DFT results

Crystal  Space group  System  Functional  Remark  Result  observed
Ga2BP3  P3m1, #156  (0001) biaxial strain, ε∥ = -2.25%, ε⊥ = 0  LMBJ  -  calculated electronic band gap 1.38 eV  -
CaAlAsO  P6_3mc, #186  -  HSE06  -  calculated lowest direct band-gap energy E_dir 3.209 eV; harmonic average of the effective mass of holes over crystal directions 0.325 m_e  -
In5Br3I2  C2/m  -  PBEsol  -  transverse elastic wave velocity in the polycrystal 0.942 km/s; Debye temperature ΘD from the average sound velocity 95.79 K  -
CaAuAg  Imm2, #44  -  PBEsol  -  E_f -0.50 eV atom⁻¹  -
InVO4  F-43m  on the lattice of InTaO4  HSE06  -  average nearest-neighbor distance 1.792 Å; average V-site bond length (4 nearest neighbors) 1.726 Å  -
Sc4Ga3N7  R3m, #160  -  r2SCAN  -  calculated lowest direct band-gap energy E_dir 1.621 eV  -
Ag3PSe4  Pmn2_1, #31  -  PBEsol  -  E_f -0.07 eV atom⁻¹  -
Ba2ScAlO5  Imma, #74  -  MACE-MPA-0 (machine-learned potential)  -  softest optical mode frequency at q = 0 (negative if unstable) 86.09 1/cm  -
LuScB2O6  R-3, #148  -  PET-OMAD-S (machine-learned potential)  -  Voigt–Reuss–Hill shear modulus 49.93 GPa; Hill Young's modulus EH 133.1 GPa; maximum zone-centre vibrational frequency of the computational cell 1199 1/cm; ΔE_mix vs. R-3c LuBO3 and R-3c ScBO3 -2.154 meV atom⁻¹; Poisson's ratio (Voigt–Reuss–Hill average) 0.333; longitudinal sound speed in the polycrystalline material 6.176 km/s  -
Pt5S3Se5Te2  P3m1, #156  -  rVV10  without LO-TO splitting  highest Γ-point phonon frequency 283 1/cm  -
half-Heusler MnCoTe  -  uniaxially strained by +3% along [111], zero transverse strain  PBEsol  -  magnetic moment 1.33 μB/atom  -
InAl3PAs3  Pmm2  -3% uniaxial strain along [010]  optB88-vdW  -  volume 23.8 A^3/atom  -
SnV2O6  C2/c, #15  -  HSE06  -  calculated lowest direct band-gap energy E_dir 1.323 eV; harmonic average of the effective mass of holes over crystal directions 0.619 m_e  -
ilmenite SnTiO3  -  -  PET-OMat-S (machine-learned potential)  -  volume 15.8 A^3/atom  -
Ta2NbHfN4  Pmm2, #25  -  HSEsol  -  volume 10.8 A^3/atom  -
B4 ZnO  -  -  r2SCAN  -  κl,avg (300 K) 49.19 W/(m·K); κL along the c axis at 300 K 52.36 W/(m·K); direction-averaged lattice contribution to the thermal conductivity at 300 K with every element isotopically pure 54.82 W/(m·K)  thermal conductivity = 60 W/(m K) (300 K), thermal conductivity = 54 W/(m K) (single crystal, along c, 300 K)
NaSr2LiCl6  R3, #146  -  LDA  doubtful: it includes the strain energy of another functional's geometry  E_f -2.37 eV atom⁻¹  -
SrCuGe  P6_3/mmc, #194  -  HSE03  -  calculated electronic band gap 0.00 eV  -
MgBeZn2O4  I-42m, #121  -  r2SCAN  -  E_f -2.23 eV atom⁻¹  -
W3Ti  P4/mmm, #123  -  PET-OMAD-S (machine-learned potential)  -  E_f -0.04 eV atom⁻¹  -
2H-InAs  -  uniaxial [0001] strain of +1.6%  r2SCAN  -  length of lattice vector a 4.297 Å; cell parameter along the c axis 7.196 Å; ρ_calc 5.477 g/cm^3; average nearest-neighbor distance 2.647 Å; minimum first-shell distance around As 2.647 Å; maximum first-shell As–neighbour separation r_max 2.674 Å  unstrained InAs (sphalerite, F-43m): density = 5.66 g/cm³; unstrained InAs (wurtzite, P63mc): a = 4.274 Å
In2BP3  I-4m2, #119  -  rev-vdW-DF2  -  bulk modulus K 78 GPa  -
MoNiSi2  P4/nmm  -  PET-OMat-S (machine-learned potential)  -  volume 13.2 A^3/atom  -
PtPdSi  F-43m, #216  -  MACE-MPA-0 (machine-learned potential)  -  E_f -0.70 eV atom⁻¹  -
FrK2I2Cl  Cm, #8  -  r2SCAN  doubtful  harmonic average of the effective mass of holes over crystal directions 1.945 m_e  -
LiNbO3-type MgSiO3  -  pressurized to 4.5 GPa  PBEsol  without LO-TO splitting  highest Γ-point phonon frequency 855 1/cm  MgSiO3 (R-3) at ambient pressure: highest zone-centre phonon = 802 cm⁻¹ (powder, 293 K, Raman spectroscopy)
Cs2Rb2NaAg3S4  Fmm2, #42  at the lattice parameters of Cs2Rb2K3NaS4  PBEsol  -  softest optical mode frequency at q = 0 (negative if unstable) -45.10 1/cm  -
TiPt2S3Se3  Cm  -2.25% biaxial strain in the (001) plane, other dimensions held  HSE06+D3(BJ)  -  calculated lowest direct band-gap energy E_dir 1.157 eV  -
Mn3RuSn8  P422, #89  -  r2SCAN  -  magnetic moment 0.81 μB/atom  -
Ba2ZnCdSn2  C2/m, #12  -  PBEsol  doubtful: the cell and its end members may not have kept one structure  ΔE_mix vs. P63/mmc BaZnSn and P63/mmc BaCdSn 4.771 meV atom⁻¹  -
Pd3Cu2Ge  Cmmm, #65  uniaxial [010] strain of -1%  PET-MAD-S 1.6 (machine-learned potential)  -  softest optical mode frequency at q = 0 (negative if unstable) 89.83 1/cm  -
Ti2V2W3  R-3m, #166  -  r2SCAN+D3(BJ)  -  D(E) averaged from about 0.2 eV below to about 0.2 eV above EF 1.315 states/eV per atom  -